When tetragonal Ti₂CoCu in P4/mmm is calculated with PBEsol, the volume is 13.3 Å³/atom. We ran r²SCAN on monoclinic MgHgS₂ in Cm (-2% equibiaxial strain in (001)) and found that its volume is 23.9 Å³/atom. We ran PBEsol on monoclinic Zn₂PbAs₃ in Cm (remark: doubtful: it relaxed to a cell whose proportions differ from the given one's by over 8%) and found that its volume is 24.6 Å³/atom. We ran vdW-DF3-opt1 on trigonal Au₂In₂Sb in P-3m1 (-1% equibiaxial strain in (0001)) and found that its volume is 23.9 Å³/atom. We ran PBEsol on monoclinic ZnSb₂O₆ in C2/m and found that its volume is 12.3 Å³/atom. Experiment gives ZnSb2O6 (P42/mnm) a volume of 11.19 Å³/atom (diffraction). We ran rVV10 on monoclinic C₆H₁₅N₃O₇ in P2₁ and found that its volume is 8.5 Å³/atom. Measurements on it find a volume of 8.63 Å³/atom (98 K, diffraction). We ran PET-OMat-S (machine-learned potential) on trigonal YGaN₂ in P3m1 (at p = 3 GPa) and found that its volume is 14.8 Å³/atom. When monoclinic FeOBr in P2/c is calculated with BEEF-vdW, the volume is 19.4 Å³/atom. We ran PBEsol on Pd4AuIn in C2/m (-1.6% biaxial strain in the (001) plane) and found that its volume is 15.5 Å³/atom. When cubic LiO in Fm-3m is calculated with PBEsol, the volume is 8.0 Å³/atom. Measurements on LiO (P63/mmc) find a volume of 8.47 Å³/atom (diffraction). We ran PET-OMat-S (machine-learned potential) on orthorhombic Ca₂Al₃Ga₅ in Amm2 and found that its volume is 21.1 Å³/atom. When orthorhombic CdGeMg₂O₄ in Pmm2 is calculated with vdW-DF-cx (remark: doubtful: it relaxed to a cell whose proportions differ from the given one's by over 8%), the volume is 12.8 Å³/atom. We ran r²SCAN on monoclinic InAlBAs₃ in Pm (Pm-type order, 67% pairs of dissimilar atoms) and found that its volume is 21.3 Å³/atom. We ran SevenNet-l3i5 (machine-learned potential) on monoclinic CdZn₄Se₂Te₃ in C2/m (at p = 1.5 GPa) and found that its volume is 23.2 Å³/atom. We ran r2SCAN+D3(BJ) on Ti2AsPSe8 in C2/m and found that its volume is 22.3 Å³/atom. We ran r²SCAN on Ti2Co2SiGe in Pmc21 (Pmc21 order with 25% unlike pairs) and found that its volume is 13.2 Å³/atom. We ran MACE-MPA-0 (machine-learned potential) on LiIO3 in P63 (+1% uniaxial strain along [0001]) and found that its volume is 14.0 Å³/atom. As measured, unstrained LiIO3 (P63) has a volume of 13.44 Å³/atom (diffraction). We ran PBEsol on tetragonal Ir₂SnB₂ in I4/mmm and found that its volume is 12.7 Å³/atom. We ran HSE06 on tetragonal Hf₃Ti₃Ru₄Ir₂ in P4/mmm and found that its volume is 15.7 Å³/atom. We ran PBEsol on hexagonal ZnCN₂ in P6₃/mmc and found that its volume is 10.5 Å³/atom. As measured, ZnCN2 (I-42d) has a volume of 13.16 Å³/atom (293 K, diffraction). We ran PET-OMAD-S (machine-learned potential) on HgZnSeTe in Pmn21 (-0.5% uniaxial strain along [100]) and found that its volume is 27.9 Å³/atom. When trigonal Ta₃WSi₂C₆ in P3m1 is calculated with PBEsol, the volume is 12.5 Å³/atom. When trigonal VTi₂Si₃C₆ in P3m1 (at p = 6 GPa) is calculated with r²SCAN, the volume is 11.1 Å³/atom. We ran HSE06 on tetragonal Hg₂SnGeP₄ in I-4 and found that its volume is 23.8 Å³/atom.